Calculated properties

We ran r2SCAN meta-GGA on Co3Al2 (R-3m) (-0.8% uniaxial strain along [0001]) and found that its density of states within about 0.2 eV of the Fermi level is 0.547 states/eV per atom, its spin polarisation near the Fermi level is -32.69 %, its largest spin moment on one atom is 1.251 μB, its energy relative to the unstrained cell is 0.704 meV/atom and its uniaxial stress, positive in tension is -2.238 GPa.
When tetragonal VCu (P4/mmm, tetragonal) is calculated with GGA-PBEsol, the density of states within about 0.2 eV of the Fermi level is 1.135 states/eV per atom, the mean Fermi velocity is 3.976 10⁵ m/s, the shear modulus (Hill average) is 47.41 GPa, the Young's modulus (Hill average) is 131.2 GPa, the elastic constant C11 is 330.0 GPa and the elastic constant C12 is 66.55 GPa.
We ran TASK on tetragonal UCu2Si2 (I4/mmm, tetragonal) and found that its density of states within about 0.2 eV of the Fermi level is 0.644 states/eV per atom, its spin polarisation near the Fermi level is 72.75 % and its largest spin moment on one atom is 2.382 μB. As measured, UCu2Si2 (I4/mmm) has an ordered moment of 2 μB (for U, neutron powder diffraction).
When orthorhombic HfVMo2N2 (Amm2, orthorhombic) (keeping the TiVMo2N2 lattice) is calculated with r2SCAN meta-GGA, the density of states within about 0.2 eV of the Fermi level is 0.539 states/eV per atom.
When hexagonal RhPdAs (P-62m, hexagonal) (+2% [0001] uniaxial strain, lateral dimensions fixed) is calculated with r2SCAN-L, the density of states within about 0.2 eV of the Fermi level is 0.292 states/eV per atom.
When rhombohedral Ta2NbB6 (R-3m, rhombohedral) is calculated with HSE06 hybrid DFT, the density of states within about 0.2 eV of the Fermi level is 0.274 states/eV per atom.
When hexagonal PtCu6Ga (P-6m2, hexagonal) is calculated with r2SCAN meta-GGA (remark: doubtful), the density of states within about 0.2 eV of the Fermi level is 0.319 states/eV per atom.
When rhombohedral SrCu3 (R-3m, rhombohedral) is calculated with HSE12s, the density of states within about 0.2 eV of the Fermi level is 0.317 states/eV per atom and the mean Fermi velocity is 7.890 10⁵ m/s.
We ran TM on UCoGa (P-62m) and found that its density of states within about 0.2 eV of the Fermi level is 1.121 states/eV per atom, its spin polarisation near the Fermi level is 35.23 % and its largest spin moment on one atom is 1.529 μB.
When tetragonal Co4Ni4N (I4/mmm, tetragonal) (ε_[001] = +2.4%, uniaxial) is calculated with r2SCAN meta-GGA, the density of states within about 0.2 eV of the Fermi level is 0.865 states/eV per atom, the spin polarisation near the Fermi level is -74.34 % and the largest spin moment on one atom is 1.728 μB.
When PbWF6 (I4/m) is calculated with LAK, the density of states within about 0.2 eV of the Fermi level is 1.933 states/eV per atom.
When orthorhombic LaPtAlGe (Cmcm, orthorhombic) is calculated with AM05, the density of states within about 0.2 eV of the Fermi level is 0.620 states/eV per atom.
When tetragonal Fr2PdF5 (P4/mmm, tetragonal) (under biaxial strain of -1% in the (001) plane) is calculated with r2SCAN meta-GGA, the density of states within about 0.2 eV of the Fermi level is 0.074 states/eV per atom, the energy relative to the unstrained cell is 0.962 meV/atom and the mean in-plane stress, positive in tension is -0.381 GPa.
We ran r2SCAN meta-GGA on hexagonal Sc3CoIn3Ge2 (P-62m, hexagonal) and found that its density of states within about 0.2 eV of the Fermi level is 0.359 states/eV per atom, its shear modulus (Hill average) is 58.73 GPa, its Young's modulus (Hill average) is 145.8 GPa, its elastic constant C11 is 166.4 GPa, its elastic constant C12 is 62.27 GPa and its elastic constant C13 is 59.05 GPa.
When Cu3AsS4 (I-42m) (+2.4% biaxial strain in the (100) plane, other dimensions held) is calculated with GGA-PBEsol, the density of states within about 0.2 eV of the Fermi level is 0.235 states/eV per atom, the energy relative to the unstrained cell is 10.65 meV/atom and the mean in-plane stress, positive in tension is 3.946 GPa.
We ran optPBE-vdW on monoclinic Ca3RhCu (P2_1/m, monoclinic) (remark: doubtful) and found that its density of states within about 0.2 eV of the Fermi level is 0.384 states/eV per atom.
We ran r2SCAN meta-GGA on rhombohedral Hf3Co4Al (R-3m, rhombohedral) (keeping the Hf3Ru4Al lattice) and found that its density of states within about 0.2 eV of the Fermi level is 0.263 states/eV per atom, its shear modulus (Hill average) is 78.94 GPa, its Young's modulus (Hill average) is 192.7 GPa, its elastic constant C11 is 223.2 GPa, its elastic constant C12 is 57.15 GPa and its elastic constant C13 is 61.05 GPa.
When hexagonal MoRuCo (P6_3/mmc, hexagonal) (ε_[1-100] = +0.75%, uniaxial) is calculated with vdW-DF2, the density of states within about 0.2 eV of the Fermi level is 0.833 states/eV per atom, the energy relative to the unstrained cell is 0.679 meV/atom and the uniaxial stress, positive in tension is 2.296 GPa.
We ran GGA-PBEsol on HfCoSi (R-3m) (on the lattice of VCoSi) and found that its density of states within about 0.2 eV of the Fermi level is 0.392 states/eV per atom, its shear modulus (Hill average) is 90.82 GPa, its Young's modulus (Hill average) is 248.4 GPa, its elastic constant C11 is 417.4 GPa, its elastic constant C12 is 264.7 GPa and its elastic constant C13 is 270.0 GPa.
We ran SOGGA11 on orthorhombic Ti2TaAl3 (Cmmm, orthorhombic) (ε_[100] = -3.6%, uniaxial) and found that its density of states within about 0.2 eV of the Fermi level is 0.712 states/eV per atom, its energy relative to the unstrained cell is 7.265 meV/atom and its uniaxial stress, positive in tension is -3.219 GPa.
When rhombohedral Ca2Ni3As (R-3m, rhombohedral) (strained +3.6% in shear between [0001] and [11-20]) is calculated with SCAN+rVV10, the density of states within about 0.2 eV of the Fermi level is 0.543 states/eV per atom.
When tetragonal Fe3SnCd2 (P4/mmm, tetragonal) is calculated with HSE06 hybrid DFT, the density of states within about 0.2 eV of the Fermi level is 0.338 states/eV per atom, the spin polarisation near the Fermi level is -41.28 % and the largest spin moment on one atom is 3.283 μB.
When monoclinic Co2Cu (P2/m, monoclinic) is calculated with EV93, the density of states within about 0.2 eV of the Fermi level is 1.004 states/eV per atom, the spin polarisation near the Fermi level is -69.92 % and the largest spin moment on one atom is 1.722 μB.
When trigonal TiNiCuAl (P-3m1, trigonal) is calculated with DFT-LDA, the density of states within about 0.2 eV of the Fermi level is 0.556 states/eV per atom.